| Compound | Symmetry | System | Theory | Remark | Highest-frequency Γ mode without LO–TO splitting [1/cm] | measured |
|---|---|---|---|---|---|---|
| niobium disulfide | R-3m, #166 | -1.5% biaxial strain in the (0001) plane, other dimensions held | rVV10 | without LO-TO splitting | 388 | unstrained NbS2 (3-layer polytype, R3m): highest zone-centre phonon = 450 cm⁻¹ (Raman spectroscopy) |